Task: estimate the PET-MAD, on structures that it relaxed and DFT didn't result for the (010) surface plane of post-perovskite CaIrO3 (remark: on (010), next to Ca and O).
Answer: activation energy for dissociative chemisorption of H2(g) (ML potential energies and geometries) 0.19 eV, dissociation barrier of adsorbed H2 (MLIP, on MLIP-relaxed structures) 0.31 eV, H2 dissociation TS energy from a machine-learning potential on structures it optimized 0.19 eV and E_ads(dissociated H2, adjacent fragments, MLIP//MLIP) -0.60 eV

Q: What does r2SCAN give for La2Ni4CuGe3 in P-4m2?
A: The volume is 16.8 Å³ per atom.

Task: estimate the r2SCAN result for the neutral point defect Va_Zr in Zr3SnO8 in P-43m.
Answer: change in total supercell magnetisation on introducing a vacancy 2 μ_B

Q: What does r2SCAN give for the point defect Ar_i in RbPrB12 in Fm-3m (remark: 4f moments left out)?
A: The binding energy of a single interstitial Ar atom is -8.07 eV, the ΔV_rel(Ar_i) is 24.1 Å³ and the change in total magnetization of the cell upon insertion of one Ar atom is 0.00 μ_B.

Q: What does r2SCAN give for the (0001) surface of Fe5Si3 in P63/mcm?
A: The O adsorption energy (r2SCAN) is -0.67 eV, the N adsorption energy (r2SCAN) is -0.25 eV and the difference in adsorption energies (N minus O) at the r²SCAN level is 0.419 eV.

Q: What does the study of a defect (r2SCAN, against HSE06's band edges) give for the point defect Pd_Ti in Ba7SrTi8O24 in I4mm?
A: The ΔEf of the defect at midgap under optimal growth conditions for its formation is 0.47 eV.

Q: What does r2SCAN give for the neutral point defect Va_N in Ta4Ga2N in Pbam (under nitrogen-rich conditions)?
A: The defect formation enthalpy ΔHf is 3.79 eV.

Task: estimate the HSE06 result for tetradymite-type Sb2Te2Se.
Answer: calculated minimum direct band gap 0.21 eV
In experiments on Sb2Te2Se (R-3m), the band gap is 0.34 eV (296 K, optical transmission).

Q: What does r2SCAN give for ZrTaC2 in R-3m?
A: The ρ_calc is 10.26 g cm⁻³, the energy relative to the most stable decomposition products is -19 meV atom⁻¹, the cohesive energy (E_coh) is 8.09 eV per atom and the density of states at the Fermi level is 0.27 per eV per atom.

Q: What does a hydrogen-like model (on r2SCAN+rVV10's band mass) give for the point defect Be_i in BiSbTe3 in P2/m (remark: a hydrogen-like estimate)?
A: The donor ionization energy is 0.00 eV and the deepest defect level measured from the nearest band edge is 0.00 eV.

Task: estimate the r2SCAN result for HfPdGa in P-62m.
Answer: formation energy per atom -0.75 eV per atom

Q: What does r2SCAN+rVV10 give for the (103) surface plane of Sm2Te3 in Immm?
A: The surface energy per unit area is 0.53 J/m².

Q: What does r2SCAN give for monoclinic Eu2Mo3O12?
A: The formation energy per atom is -2.52 eV per atom.

Task: estimate the r2SCAN result for half-Heusler MgCuSb (elements: metals).
Answer: lowest formation energy of an AB + BA antisite defect pair 2.29 eV

Q: What does r2SCAN give for Mg2Pt in I4/mcm?
A: The incompressibility is 76 GPa.

Task: estimate the r2SCAN result for HoCoSi2 in Cmcm.
Answer: equilibrium crystal shape (ECS) elongation 1.1, equilibrium morphology flatness 1, Wulff area fraction of the main facet family 32 %, weighted surface energy of the Wulff shape 1.63 J/m², formation energy of a 5 nm nanoparticle -0.559 eV per atom and degree of sphericity of the equilibrium crystal habit 0.96

Q: What does HSE06 give for Zn4Sn3MoP16O48 in P1?
A: The calculated minimum direct band gap is 3.45 eV.

Task: estimate the r2SCAN+U result for the (01-12) surface plane of alpha-Fe2O3.
Answer: VBM depth below vacuum 6.10 eV
As measured, Fe2O3 (hematite (alpha, corundum type), R-3c) has an ionisation energy of 6.6 eV (film, photoelectron spectroscopy).

Q: What does r2SCAN+U give for PbVO3 in P4mm?
A: The magnetization M is 0.00 Bohr magnetons per atom.

Task: estimate the r2SCAN+rVV10 result for Sc6Sn2O in P-3m1 (remark: the magnetic order is undecided).
Answer: max. atomic moment 0.35 μ_B, magnetization 0.31 T, modulus of the electron spin polarization P(EF) 4 % and energetic preference for ferromagnetism over the lowest-lying alternative ordering 2 meV per magnetic atom

Task: estimate the r2SCAN+rVV10 result for the (110) surface plane of SbS in P21/c.
Answer: surface energy per unit area 0.20 J/m²

Task: estimate the r2SCAN result for FeAl6 in Cmcm.
Answer: charge-current spin polarization Pj (majority spin positive) 0.00 %, minimum plasma frequency over all directions 1.81 eV, maximum directional plasma frequency ωp,max 4.02 eV, resistivity–MFP product 22.8 10⁻¹⁶ Ω m², best-axis ρλ product 16.4 10⁻¹⁶ Ω m² and worst-axis ρλ product 59.1 10⁻¹⁶ Ω m²

Task: estimate the r2SCAN result for the (121) surface of V2Cr3Si3 in Ibam.
Answer: surface energy per unit area 2.15 J/m²

Q: What does HSE06 give for InSiTe3 in P-31m?
A: The calculated minimum direct band gap is 1.19 eV.

Q: What does r2SCAN+rVV10 give for SrCa(O2)2 in C2?
A: The ρ_calc is 3.89 g cm⁻³, the energy relative to the most stable decomposition products is 22 meV atom⁻¹ and the cohesive energy (E_coh) is 4.77 eV per atom.

Task: estimate the r2SCAN+rVV10 result for NbTe5 in Cmcm.
Answer: volume 32.2 Å³ per atom

Q: What does an optimally tuned hybrid with spin-orbit coupling give for CdInF5 in C2/c?
A: The calculated bandgap is 8.27 eV.

Q: What does the study of a defect (r2SCAN+rVV10, against HSE06's band edges) give for the point defect Cr_In in In2SnTe in I-42d?
A: The ΔEf of the defect at midgap under optimal growth conditions for its formation is 1.32 eV.

Task: estimate the HSE06 result for ZnTa2O6 in Pbcn.
Answer: magnetization M 0.00 Bohr magnetons per atom

Q: What does r2SCAN give for ErMo2Al4 in I4/mmm?
A: The G-modulus is 94 GPa and the E is 232 GPa.

Q: What does DD-RSH-CAM with spin-orbit coupling give for CsBF4 in Pnma?
A: The calculated DD-RSH-CAM minimum direct gap minus fundamental gap is 0.00 eV.

Task: estimate the r2SCAN+rVV10 result for KSbSe2 in P-1.
Answer: ρ_calc 4.38 g cm⁻³, energy relative to the most stable decomposition products -19 meV atom⁻¹ and cohesive energy (E_coh) 3.09 eV per atom